{"formula": "Ag₃Zn₃In", "sg": "P6₃/m, #176", "case": "(0001) surface plane, 4.6 Å film", "xc": "HSE12s", "calculated band gap [eV]": 0.00}
{"formula": "Ga₈Te₅Se₂S", "sg": "Pm, #6", "xc": "evGW@r2SCAN", "calculated band gap [eV]": 1.48}
{"formula": "Pb₄SnS₅", "sg": "I4/m, #87", "xc": "DFT-HSE06", "calculated band gap [eV]": 0.53, "experimental value": "Pb0.8Sn0.2S (alloy, Pnma): band gap = 1.22 eV (295 K, diffuse reflectance)"}
{"formula": "K₂Sn₄Se₅S₃", "sg": "P1, #1", "xc": "DFT-HSE06", "calculated band gap [eV]": 2.26}
{"formula": "Pt₃Pd₂", "sg": "I4/mmm, #139", "case": "(110) surface plane, 5.8 Å film", "xc": "DFT-r2SCAN", "calculated band gap [eV]": 0.00}
{"formula": "TiPtPdAu", "sg": "I-4m2, #119", "case": "(100) surface plane, 7.9 Å film", "xc": "DFT-HSE06", "calculated band gap [eV]": 0.00}
{"formula": "NiCu₅", "sg": "P-3m1, #164", "case": "(11-20) surface plane, 6.3 Å film", "xc": "DFT-r2SCAN", "calculated band gap [eV]": 0.00}
{"formula": "K2NiF4-type Sr₂TiO₄", "case": "(100) surface plane, 3.9 Å film", "xc": "DFT-HSE06", "calculated band gap [eV]": 4.00, "experimental value": "bulk Sr2TiO4 (I4/mmm): band gap = 3.52 eV (powder, 295 K, diffuse reflectance)"}